Simulation summary

When a bilayer of WSSe (S-W-Se from the bottom) on MoSSe (S-Mo-Se from the bottom) in AbA CbC stacking (sites lettered from the bottom, anions in capitals, strained to a common lattice) is calculated with DFT-LDA (remark: not checked against measurements), the total energy relative to the AbA BaB configuration is 31.13 meV per unit cell, the interlayer distance between facing atomic planes is 3.130 Å, the potential step (top vacuum minus bottom vacuum) is 1334.8 mV, the interlayer shear mode frequency in the rigid-layer approximation is 12.1 1/cm and the layer-breathing phonon frequency with the layers treated as rigid is 25.5 1/cm. We ran r2SCAN+rVV10 on an isolated slab with 2 metal-atom layers built from bulk P21/c HfO2 in the (100) orientation (bare) (remark: not checked against measurements) and found that its mean Bader charge of the cations in cation layer 1, counted inward from the surface and averaged over the two faces is 2.55 e. When p-toluidine adsorbed on non-crystalline SiO2 with 4.1 surface OH groups per square nanometer (1.45 nm² cell) is calculated with transition-state theory on rev-vdW-DF2//r2SCAN+rVV10 (remark: not checked against measurements; one patch of a glass that a learned potential made; the slab has a lower form), the activation energy of non-dissociative desorption at 250 °C (Arrhenius) is 1.00 eV, the log10 k_des (k_des in s⁻¹) for desorption of the intact molecule at 150 °C is 6.7, the log10 k_des (k_des in s⁻¹) for desorption of the intact molecule at 250 °C is 9.0, the log10 k_des (k_des in s⁻¹) for desorption of the intact molecule at 350 °C is 10.5 and the log10 k_des (k_des in s⁻¹) for desorption of the intact molecule at 450 °C is 11.6. When Al(CH3)2(ads) → Al(CH3)(ads) + CH3(ads) on Mo(110) is calculated with rev-vdW-DF2 (remark: this method puts whole depositions too far uphill), the ΔE_rxn (species adsorbed separately) is -0.70 eV. We ran RPBE ΔSCF on r2SCAN+rVV10 geometries on a C atom (bonded to 2 C and N) of intact adsorbed aniline on clean TiN(100) (coverage 0.86 per nm²) (remark: its lab check passed, but had no case like this) and found that its C 1s XPS peak position on a Fermi-referenced binding-energy scale calibrated with one measured line is 286.04 eV. We ran r2SCAN on r2SCAN+rVV10 geometries on a C atom (in C10H9Ru; bonded to H and 2 C, and to 2 Ru of the surface) of reacted RuCp2 (split into C10H9Ru (on Al and Ru) and H (on Ru)) on clean RuAl(110) (coverage 1.00 per nm²) (remark: other products may be lower) and found that its Bader charge on C in the ground state is -0.28 e, its net Bader charge of the core-ionized carbon atom, core-hole charge included is -1.10 e and its adsorbate's uptake of Bader electrons in response to core ionisation (overstates the charge transfer) is 0.91. When a surface O atom (bonded to 2 Al; 1.9 Å below the adsorbate-free surface's top heavy atom) beside intact adsorbed InMe3 on F-terminated amorphous Al2O3 (7.2 F nm⁻²) (coverage 0.90 per nm²) is calculated with r2SCAN+rVV10 (remark: one small patch, and a learned potential made the glass; the surface is metastable, as it has a lower form; at best metastable, as a reacted form is lower; a bond of the surface opens), the O-Al bond length (min) is 1.70 Å and the longest O-Al bond distance is 1.71 Å. We ran rev-vdW-DF2//r2SCAN+rVV10 on the reaction SiH2Cl2(g) + H* → SiH2Cl* + HCl(g) (exchange with a surface group; the two bonds swap partners) at a surface C atom on hydrogen-covered (000-1) surface of 4H-SiC (0.98 nm² cell) (remark: not checked against measurements) and found that its energy change on reactant adsorption (adsorbed minus separated) is -0.30 eV, its final-state energy with the by-product desorbed, referenced to the isolated reactants is 0.45 eV, its E(adsorbed products before desorption) − E(separated reactants) is 0.17 eV and its E_des of the gas-phase product is 0.29 eV. We ran GGA-PBEsol on BaSn (space group Cmcm) (axes c < a < b) and found that its a-axis length is 5.262 Å, its b-axis length is 12.506 Å and its c-axis length is 4.631 Å. Experimentally, it has a = 5.31, b = 12.485, c = 4.65 Å (diffraction, on the paper's own axes). We ran RPBE//rev-vdW-DF2 on CHNHC* on Ru(10-11) (remark: the same calculation in rev-vdW-DF2 missed its lab check) and found that its energy of formation from CH4(g), NH3(g) and H2(g) is 3.23 eV. We ran r2SCAN + transition-state theory with a kT/h prefactor on a Ge dangling bond (backed by two O and one Ge) near the interface of GeO2 on Ge(001) (model 2) (1.1 Å into the amorphous GeO2 from interface 1, total charge 0, reaction: Ge• + H2 → Ge-H + H) (remark: one path at one site in one model; not checked against measurements) and found that its common logarithm of the forward rate coefficient in s⁻¹, with zero-point correction, at 125 °C is -2.5 and its common logarithm of the forward rate coefficient in s⁻¹, with zero-point correction, at 400 °C is 4.0. When tetragonal (P42/nmc) HfO2 with Ca on 6.25% of the cation sites and compensating vacancies on 3.12% of the O sites (clamped to the polar phase's (001) plane at +2% biaxial strain, in its own lowest orientation, one quasi-random Hf30Ca2O62 cell) is calculated with r2SCAN+rVV10 (remark: the tetragonal cell is distorted, and is tetragonal only on average), the volume/cation is 34.40 Å3 and the average in-plane normal stress, (σ1 + σ2)/2, tension positive is 7.4 GPa. We ran r²SCAN on monoclinic (P21/c) ZrO2 with Gd on 6.25% of the cation sites and F on 3.12% of the anion sites (stress-free, one quasi-random Zr30Gd2O62F2 cell) (remark: not checked against measurements) and found that its smallest pseudocubic lattice constant is 5.185 Å, its intermediate-length cell edge in the pseudocubic setting is 5.237 Å and its maximum pseudocubic lattice parameter is 5.362 Å. When HF-dosed-and-adsorbed Si(100)(2×1)-H (one H atop each dimer atom, 5.1 HF taken up per nm²) (1.18 nm² cell) is calculated with r2SCAN+rVV10 (remark: a rebuilt layer, which a real surface needn't reach), the mean atoms-in-molecules (AIM) charge by Bader partitioning for added H with Si coordination number 1 is -0.66 e and the mean H-Si bond distance for added H coordinated to 1 Si is 1.485 Å. We ran r2SCAN with spin–orbit coupling + a Boltzmann size-effect model on breithauptite (nickel monoantimonide) (space group P63/mmc) (averaged over orientations, single crystal with fully diffuse surfaces) (remark: not checked against measurements; its bulk resistivity comes from a calculation that missed its lab check) and found that its ρ(295 K) of a square wire, w = h = 5 nm is 29.1 micro-ohm cm, its ρ(295 K) of a square wire, w = h = 10 nm is 18.8 micro-ohm cm, its ρ(295 K) of a square wire, w = h = 20 nm is 13.6 micro-ohm cm and its ρ(295 K) of a square wire, w = h = 50 nm is 10.5 micro-ohm cm. We ran DD-r2SCAN + one-dimensional multiphonon theory with HSE06 coupling on Sb incorporated on the Si sublattice in beta-trisilicon tetranitride (space group P63/m) (net spin 1 μB at charge -2 and 0 μB at charge -3) (remark: it has rearranged away from the named sites; one vibration describes it poorly; the repulsion is overstated; depends on where the coupling is taken; such values missed their lab check badly, and real capture can be far faster) and found that its direct nonradiative multiphonon electron capture cross section at T = 300 K, initial charge state -2 is 2.5e-19 cm².